First-principles data

[DD-r2SCANH] PbCO2Cl (C2/m), P_{C} center, 1 in 8 (remark: doubtful: the cell's symmetry or starting geometry may have kept it from a lower structure): theoretical widest gap near the Fermi level = 2.867 eV, theoretical gap between filled and empty levels = 2.867 eV, largest spin moment on one atom = 0.093 μB
[HISS] Mg3Ir2Ag, (110)-oriented slab, about 11 Å thick (on the ordered crystal's own axes), with Au for the outermost Ag: theoretical band gap = 0.0 eV
[r²SCAN] Ca2Pd3Ag (P6_3/mmc): lattice constant a = 5.539 Å, lattice constant c = 8.835 Å
[PET-OMat-S (machine-learned potential)] WMo2Ge6 (Immm): volume = 15 Å³ per atom
[vdW-DF-cx] LuWO4 (P2/c), Re substituting for W, 1 in 4: density of states within about 0.4 eV of the Fermi level = 0.310 states/eV per atom, spin polarisation near the Fermi level = -26.22 %, net spin moment of the cell = 0.959 μB, largest spin moment on one atom = 2.013 μB
[r²SCAN] IrAg2CuAl4 (11-20) surface (P3m1), 10.5 Å film: mean distance to the nearest neighbour = 2.515 Å, distance between the film's outermost nuclei = 8.962 Å, shortest distance between two atoms = 2.353 Å
[BLYP] NiAg2Ir4 (Cm) (remark: doubtful: it includes the strain energy of another functional's geometry): formation energy = 0.4 eV per atom
[GGA-PBEsol] Mg2ZnHgSi4As8 (Pm): mean distance from Hg to its 4 nearest neighbours = 2.642 Å, mean distance from Zn to its 4 nearest neighbours = 2.492 Å
[LDA] kesterite copper zinc germanium sulfide (I-4), Mn_{Zn} center, 1 in 5 (remark: doubtful: it includes the strain energy of another functional's geometry): substitution energy = 1.3 eV
[r2SCAN+SOC] Mg2Pb2Se3Te (P1), Se_{i}[0] center, 32-atom cell, from the pure elements (remark: doubtful: it includes the strain energy of another functional's geometry): formation energy = 0.0 eV
[HSE06+D3(BJ)] ZrTaSn2Se8 (P2/m), atomically thin sheet, 1 layer (remark: doubtful): work function = 5.5 eV
[GGA-PBEsol] SrVNiAs2 (I-4m2), H_{i}[0] center, 25-atom cell, from the pure elements: formation energy = 0.3 eV
[HSE12] AgHg2BSe4 (100) surface (I-4), 11.5 Å film: electron affinity = 4.8 eV
[HSE] ZrZn3 (P63/mmc), W substituting for Zr, 1 in 6: density of states within about 0.4 eV of the Fermi level = 0.314 states/eV per atom
[HSE] Fe3B2 (101) surface (P4/mbm), 7.5 Å film: density of states within about 0.2 eV of the Fermi level = 0.268 states/eV per atom, spin polarisation near the Fermi level = -6.89 %, largest spin moment on one atom = 3.072 μB
[HISS] Ni2HfGe2 (100) surface (I4/mmm), 3.8 Å film (remark: doubtful: it includes the strain energy of another functional's geometry): surface energy = 1.8 J/m²
[r²SCAN] Ga2Al2As3Sb (P3m1): lattice constant a = 4.085 Å, lattice constant c = 13.45 Å
[HSE] Ti6Al2C (111) surface (Fm-3m), 18.9 Å film: theoretical band gap = 0.0 eV
[SevenNet-0 (machine-learned potential)] Sc3Au2Cu (110) surface (P4/mmm), 9.4 Å film: surface energy = 0.9 J/m²
[MS1] Hf4AuZn3 (Pmm2), Zr_{Hf} center (next to 2 Au, 6 Hf and 5 Zn), 1 in 16: density of states within about 0.4 eV of the Fermi level = 0.865 states/eV per atom
[r²SCAN] Ru2RhCoAl4 (R3m): lattice constant a = 4.165 Å, lattice constant c = 20.43 Å
[SevenNet-0 (machine-learned potential)] MgAuF5 (P-1), Va_{F}[0] center (site 1 of 3), 28-atom cell, from the pure elements: formation energy = 2.0 eV
[HSE] Cu5Ge (Cmmm), (100) surface, 7.3 Å film (remark: doubtful: it includes the strain energy of another functional's geometry): surface energy = 1.3 J/m²
[r2SCAN+SOC] MgGa3 (Pm-3m): formation energy = 0.0 eV per atom
[PET-OMAD-S (machine-learned potential)] pyrite-type platinum diarsenide: formation energy = -0.5 eV per atom; vs expt.: formation enthalpy -175.7 kJ/mol (powder, 298 K, torsion effusion decomposition pressures)
[r²SCAN] K2Na2HgAs2 (11-20) surface (R-3m), 5.3 Å film: electron affinity = 1.9 eV
[HSE] HfIn2, (010)-oriented slab, about 14 Å thick, with Sn for the outermost In: density of states within about 0.2 eV of the Fermi level = 0.356 states/eV per atom
[GAM] Mg7Au2In (I4/mmm), Mg_{Au}[0] center, 50-atom cell: density of states within about 0.4 eV of the Fermi level = 0.362 states/eV per atom
[r²SCAN] ZrFe6Ge6 (P6/mmm), Va_{Ge}[0] center (site 2 of 3), 39-atom cell, from the pure elements (remark: not the ground state; doubtful: it includes the strain energy of another functional's geometry): formation energy = 1.4 eV
[r²SCAN] Rh4InSe8 (I-4m2), Te substituting for Se (4-fold site), 1 in 16: density of states within about 0.4 eV of the Fermi level = 0.467 states/eV per atom
[SCAN+rVV10] Cu3AsS4 (P-43m), Li_{As} center, 1 in 8: density of states within about 0.4 eV of the Fermi level = 0.445 states/eV per atom
[GGA-PBEsol] Ce2AuP2O (110) surface (C2/m), 3.9 Å film: surface energy = 1.1 J/m²